DFT results

Task: estimate the CHGNet 0.3.0 (machine-learned potential) result for the (010) surface plane of orthorhombic Nb2O5 (Pmmn) (slab thickness = 12.9 Å).
Answer: surface formation energy 0.44 J/m^2

Q: What does r2SCAN+D3(BJ) give for a mercury-on-gallium substitution (site 2 of 8) in trigonal ordered GaSe0.75S0.25 (P3m1) (4.17% Hg doping)?
A: The lattice parameter a is 3.731 Å, the unit-cell parameter c is 31.46 Å, the average nearest-neighbor distance at the 4-coordinate dopant site is 2.613 Å and the per-atom volume change ΔV/V_0 is -0.090 %.

Task: estimate the GGA-PBEsol result for the (11-20) surface of InGaAl2Sb4 (R3m) (6.6 Å film).
Answer: surface formation energy 0.57 J/m^2

Task: estimate the GGA-PBE result for the (11-20) surface plane of hexagonal ordered Ta0.5Nb0.5C (P-6m2) (slab thickness = 7.6 Å).
Answer: electron work function 3.87 eV

Q: What does PBE+D3(BJ) give for Si substituting for Al in Al2SbAs (P-4m2) (1 in 16)?
A: The theoretical largest E_g near the Fermi energy is 0.576 eV and the theoretical gap between the highest occupied and lowest unoccupied levels is 0.000 eV.

Q: What does r2SCAN+D3(BJ) give for a neutral tellurium-on-cadmium antisite in trigonal Cd3Zn3TeS2Se3 (P31m) (36-site supercell)?
A: The theoretical largest E_g near the Fermi energy is 0.798 eV and the theoretical gap between the highest occupied and lowest unoccupied levels is 0.394 eV.

Q: What does GGA-PBE give for the (111) surface plane of cubic W3Ni (Pm-3m) (slab thickness = 8.9 Å) (remark: doubtful: it includes the strain energy of another functional's geometry)?
A: The surface formation energy is 2.78 J/m^2.

Q: What does LDA give for orthorhombic ordered Sn0.0625Si0.3125Ge0.625 (Imm2) (remark: doubtful: it includes the strain energy of another functional's geometry)?
A: The enthalpy of formation is 0.05 eV per atom.

Task: estimate the rev-vdW-DF2 result for the neutral molybdenum vacancy in 2H-MoSe2 (P63/mmc) (+3.6% biaxial (0001) strain, 24-atom supercell, Mo-rich conditions).
Answer: energy of formation 4.97 eV

Task: estimate the r²SCAN result for a selenium-on-phosphorus substitution in trigonal In3P2As (P-3m1) (1 out of 8).
Answer: substitutional energy -1.30 eV

Q: What does HSE06+D3(BJ) give for the (11-20) surface plane of trigonal ordered Ga0.5Al0.5P (P3m1) (slab thickness = 5.7 Å)?
A: The CBM depth below vacuum is 4.32 eV.

Q: What does GGA-PBEsol give for a lead-on-aluminum substitution in cubic Laves phase YAl2 (1 out of 16)?
A: The N(E) within ~0.4 eV of E_F is 0.469 states/eV per atom.

Q: What does optB88-vdW give for a tantalum-on-molybdenum substitution in hexagonal WMoS2Te2 (P-6m2) (1 out of 4)?
A: The substitutional energy is -1.61 eV.

Q: What does HSE06@PBE give for the (100) surface plane of tetragonal GaAl2P3 (I-4m2) (slab thickness = 5.8 Å)?
A: The theoretical band gap E_g is 1.08 eV.

Task: estimate the GGA-PBEsol result for the (001) surface plane of anosovite-type Ta3N5 (slab thickness = 5.1 Å).
Answer: VBM depth below vacuum 5.21 eV
Experimentally, Ta3N5 (orthorhombic, Cmcm) has an ionisation energy of 6.2 eV (nanostructure, UPS).

Q: What does PET-OMAD-S+D3(BJ) (machine-learned potential) give for monoclinic Bi2Sb2S3Te3 (Cm)?
A: The enthalpy of formation is -0.28 eV per atom.